At the HSE06@PBE level, Tl2As2SnS6 [P-3] (+1% uniaxial strain along [0001]) shows a calculated smallest direct gap of 1.791 eV. Experiment gives unstrained Tl2As2SnS6 (P-3) a band gap of 1.68 eV (powder, diffuse reflectance). According to HSE06@PBE, CsRbFCl [P4mm] (+1% uniaxial strain along [110]) has a calculated smallest direct gap of 6.266 eV. According to DFT (PBEsol), TaNbMoP$_{3}$ [No. 38] (+2% uniaxial strain parallel to [100]) has a N(E) within ~0.4 eV of E$_{F}$ of 0.358 states/eV per atom, a total energy per atom referenced to zero strain of 5.645 meV/atom and a uniaxial stress σ (positive in tension) of 6.098 GPa. According to DFT (PBEsol), In$_{6}$PAs$_{5}$ [No. 156] (-1.2% biaxial strain parallel to (0001)) has an average volume per atom of 27 Å³/atom. According to PBE+D3(BJ), Mo3ReS8 [Pmm2] ((010) in-plane biaxial strain of -1.5%) has a cell parameter a of 3.085 angstrom, a b-axis length of 12.12 angstrom, a lattice parameter c of 5.366 angstrom, a density of 6.047 g cm⁻³, a nearest-neighbor distance averaged over all atoms of 2.386 angstrom and a minimum distance from Mo to its nearest neighbors of 2.388 angstrom. According to MACE-MPA-0 (machine-learned potential), ScIn$_{2}$GaO$_{6}$ [No. 146] (+1.5% biaxial strain parallel to (0001)) has a total energy per atom referenced to zero strain of 5.418 meV/atom and a mean biaxial stress (tension positive) of 4.789 GPa. At the PET-OMAD-S (machine-learned potential) level, ZrSi5Ge6 [Pmm2] shows a lowest optical phonon frequency at Γ (imaginary shown as negative) of -34.16 cm⁻¹. According to SCAN, PbSiSb$_{2}$ [No. 160] has a N(E) within ~0.2 eV of E$_{F}$ of 0.441 states/eV per atom and an average band velocity magnitude at E$_{F}$ of 7.123 10⁵ m/s. According to PET-MAD-S 1.6 (machine-learned potential), InAl$_{6}$PAs$_{6}$ [No. 44] has a ΔH$_{f}$ of -0.6 eV atom⁻¹. At the DFT (PBE) level, γ-Si3N4 [Fd-3m] (+0.5% biaxial strain in the (001) plane) (remark: without LO-TO splitting) shows an ω$_{max}$(Γ) of 927 cm⁻¹. When unstrained Si3N4 (beta, P63/m) is measured, the highest zone-centre phonon is 1045 cm⁻¹ (ceramic, 300 K, micro-Raman). According to DFT (PBE), tellurium [No. 51] (remark: doubtful: it relaxed to a cell whose proportions differ from the given one's by over 8%) has an average volume per atom of 33 Å³/atom. Measurements on Te (P3121) find a volume of 34.00 Å³/atom (diffraction). According to DFT (PBE), InGaPBi [No. 25] (using the InAlPBi cell parameters) has a nearest-neighbor distance averaged over all atoms of 2.583 angstrom and an average nearest-neighbor distance at the 4-coordinate Ga site of 2.610 angstrom. At the DFT (PBE) level, Hg2SeTe [P3m1] shows a density of 7.465 g cm⁻³, a nearest-neighbor distance averaged over all atoms of 2.759 angstrom, a cell parameter a of 4.568 angstrom, a lattice parameter c of 7.481 angstrom and an average nearest-neighbor distance at the 4-coordinate Hg site of 2.801 angstrom. According to rev-vdW-DF2, WMo3Se8 [Pmm2] (+0.75% biaxial strain in the (010) plane) has a calculated band gap of 0.8 eV. According to DFT (PBEsol), Cd2Mn2SeTe3 [Cm] (+4.5% biaxial strain in the (001) plane) has a maximum site-projected spin moment of 4.182 Bohr magnetons, a total energy per atom referenced to zero strain of 17.55 meV/atom and a mean biaxial stress (tension positive) of 2.067 GPa. According to mBJ, Sc$_{2}$InAlN$_{4}$ [No. 166] has a directional harmonic mean hole mass ⟨1/m$_{h}$*⟩⁻¹ of 0.753 m_e. At the PBE+D3(BJ) level, In2Ga2SSe3 [R3m] (+0.8% biaxial strain in the (0001) plane) shows a total energy per atom referenced to zero strain of 0.794 meV/atom and a mean biaxial stress (tension positive) of 0.688 GPa. According to DFT (PBEsol), YBa2Cu3O7 [Pmmm] has a ΔH$_{f}$ of -1.9 eV atom⁻¹. Experimentally, it has a formation enthalpy of -2660 kJ/mol (solution calorimetry). At the MACE-MPA-0 (machine-learned potential) level, Au$_{2}$In$_{2}$SnSb [No. 25] shows an average volume per atom of 26 Å³/atom. At the DFT (PBE) level, KCu$_{2}$NbSe$_{4}$ [No. 40] (remark: doubtful) shows a conduction-band effective mass of 1.43 m_e. According to PET-OMAD-S (machine-learned potential), Hf$_{2}$Sn$_{2}$S$_{7}$Te [No. 8] has a lowest optical phonon frequency at Γ (imaginary shown as negative) of 38.45 cm⁻¹. At the DFT (PBEsol) level, Ag2CoAl [P3m1] (remark: doubtful) shows a total magnetic moment per atom of 0.3 Bohr magnetons per atom. At the DFT (r2SCAN) level, RbK2Mn2F7 [I4/mmm] (remark: not the ground state) shows an average volume per atom of 16 Å³/atom. According to DFT (PBEsol), Mn2FePtNi4 [Pmm2] (-1.5% biaxial strain in the (010) plane) has a N(E) within ~0.2 eV of E$_{F}$ of 1.175 states/eV per atom, a near-E$_{F}$ spin polarization of 19.22 %, a maximum site-projected spin moment of 3.080 Bohr magnetons, a total energy per atom referenced to zero strain of 4.484 meV/atom and a mean biaxial stress (tension positive) of -4.400 GPa.